rSCAN predicts that GeHfO3 [#160] has a hole mass (harmonic mean over directions) of 1.511 m_e. r2SCAN+D3(BJ) predicts that HfZrTaTe6 [#146] has a formation energy of -0.79 eV per atom. r2SCAN gives Sr2CrSbO6 [#12] (parallel spin alignment) a volume of 12.3 Å³ per atom. GFN1-xTB (tight binding) gives Ga2AlAs3 [I-4m2] (+1.2% biaxial strain in the (001) plane) a volume of 23.5 Å³ per atom. GFN1-xTB (tight binding) predicts that Si5CSn4 [#160] ((11-20)-plane biaxial strain: +1%) has an energy relative to the unstrained cell of 0.825 meV/atom and a mean in-plane stress, positive in tension of 0.809 GPa. PBEsol predicts that Ti4W5 [I4/mmm] has a density of states within about 0.2 eV of the Fermi level of 1.261 states/eV per atom. PBEsol gives Ag5Si [#38] (+3% uniaxial strain parallel to [100]) a calculated band gap of 0.00 eV. optB88-vdW gives Sr3Y4O9 [#146] a mean electron effective mass of 0.44 electron masses. PET-OMat-S (machine-learned potential) gives TiZr3Rh4 [#47] a bulk modulus of 161 GPa. PET-OMat-S (machine-learned potential) predicts that Be2Cd3Se2Te3 [#160] has a formation energy of -0.39 eV per atom. PBEsol+DMFT gives Co2Au2CuSb [#187] a largest lasting moment of a d shell in the paramagnet of 1.027 μB, a largest instantaneous moment of a d shell of 1.616 μB and a mass enhancement of the quasiparticles of 2.296. r2SCAN predicts that ZrRhGa [P-62m] has an elastic constant C33 of 160.2 GPa, an elastic constant C44 of 74.70 GPa, a Poisson's ratio (Hill average) of 0.358, a longitudinal speed of sound in a polycrystal of 5.136 km/s, a transverse speed of sound in a polycrystal of 2.416 km/s and an elastic Debye temperature of 315.7 K. SG4 predicts that Sc2GeO5 [#15] (-2% uniaxial strain parallel to [010]) has a volume of 12.5 Å³ per atom. Experiment gives unstrained Sc2GeO5 (C2/c) a volume of 12.69 Å³/atom (diffraction). MS0 predicts that copper(I) hexafluoroantimonate [#156] has a density of states within about 0.4 eV of the Fermi level of 0.161 states/eV per atom, a spin polarisation near the Fermi level of -94.36 % and a largest spin moment on one atom of 0.756 μB. HSE06+D3(BJ) predicts that C7H8O2Te [P-1] (at 2 GPa) has a calculated smallest direct gap of 2.550 eV and a hole mass (harmonic mean over directions) of 1.540 m_e. SevenNet-0 (machine-learned potential) predicts that AgZn2GaO4 [#121] has an elastic constant C44 of 38.89 GPa, a Poisson's ratio (Hill average) of 0.389, a longitudinal speed of sound in a polycrystal of 5.155 km/s, a transverse speed of sound in a polycrystal of 2.198 km/s and an elastic Debye temperature of 312.9 K. PET-OMAD-S (machine-learned potential) gives TaTcIrAl [#131] a shear modulus (Hill average) of 126.1 GPa, a Young's modulus (Hill average) of 323.4 GPa, an elastic constant C11 of 410.1 GPa, an elastic constant C12 of 158.6 GPa, an elastic constant C13 of 166.5 GPa and an elastic constant C33 of 424.9 GPa. DSH gives UH2O4 [#64] ((100)-plane biaxial strain: +3%) a calculated band gap of 6.22 eV. WC predicts that L12 CrPd3 has a density of states within about 0.4 eV of the Fermi level of 1.193 states/eV per atom and a largest spin moment on one atom of 3.072 μB. HSE06 predicts that Hf2InN [#166] (+2% uniaxial strain parallel to [11-20]) has a calculated band gap of 0.00 eV. r2SCAN+D3(BJ) gives V4SSe6Te [Cm] a formation energy of -0.81 eV per atom. HSEsol predicts that NbMoAlC [#164] has a density of states within about 0.2 eV of the Fermi level of 0.317 states/eV per atom. PBEsol gives FeCuBi2O6 [#146] (remark: not the ground state) a volume of 11.6 Å³ per atom. TASK gives IrCu4 [#71] a density of states within about 0.2 eV of the Fermi level of 0.502 states/eV per atom. HSE12s gives ZrTiSnS6 [#146] ((0001)-plane biaxial strain: +2%) a calculated band gap of 1.14 eV. r2SCAN predicts that V2CoAuNi8 [#115] (remark: doubtful) has a net magnetic moment of 0.17 μB per atom. HSE06 gives K3Ba6SbP2O3 [#12] a calculated smallest direct gap of 1.130 eV and a hole mass (harmonic mean over directions) of 0.244 m_e. HSE06 predicts that iron oxyfluoride [#92] (remark: not the ground state) has a calculated band gap of 2.71 eV. LDA gives VSiP [#129] (using the TaSiP cell parameters) a density of states within about 0.2 eV of the Fermi level of 0.291 states/eV per atom. HSE06+D3 predicts that ferroelectric thiourea (CH4N2S) (under 4 GPa) has a volume of 8.8 Å³ per atom. r2SCAN+D3(BJ)-ATM gives C13H10N4S5 [#5] a hole mass (harmonic mean over directions) of 3.782 m_e. r2SCAN gives La2MnIr3As4 [#115] a density of 10.53 g/cm³, a mean distance to the nearest neighbour of 2.653 Å, a lattice constant a of 4.355 Å, a lattice constant c of 10.05 Å and a mean distance from the Ir site to its first shell of neighbours of 2.500 Å.